Q: What does DFT (r2SCAN) give for rhombohedral Cd₄RbP₂Sb [R-3m, no. 166]?
A: The formation energy is -0.29 eV atom⁻¹.

Task: estimate the HSE06+D3(BJ) result for TaSn3Se8 [P2/m].
Answer: formation energy -0.52 eV atom⁻¹

Task: estimate the DFT (PBEsol) result for tetragonal In₈Mg [I4/mmm, no. 139].
Answer: formation energy -0.02 eV atom⁻¹

Q: What does mBEEF give for monoclinic Al₈CdCaO₁₄ [C2, no. 5]?
A: The formation energy is -3.21 eV atom⁻¹.

Q: What does MACE-MPA-0 (machine-learned potential) give for tetragonal CrZrN [P4/nmm, no. 129]?
A: The formation energy is -1.10 eV atom⁻¹.

Q: What does PET-OMat-S (machine-learned potential) give for tetragonal iron diarsenide (FeAs₂) [I4/mcm, no. 140]?
A: The formation energy is 0.05 eV atom⁻¹.
Experimentally, FeAs2 (Pnnm) has a formation enthalpy of -86 kJ/mol (powder, high-temperature calorimetry by Stolyarova).

Task: estimate the DFT (r2SCAN) result for cubic GaIrTiMg [F-43m, no. 216].
Answer: formation energy -0.66 eV atom⁻¹

Task: estimate the SevenNet-l3i5 (machine-learned potential) result for cubic AlCoSb [F-43m, no. 216].
Answer: formation energy -0.43 eV atom⁻¹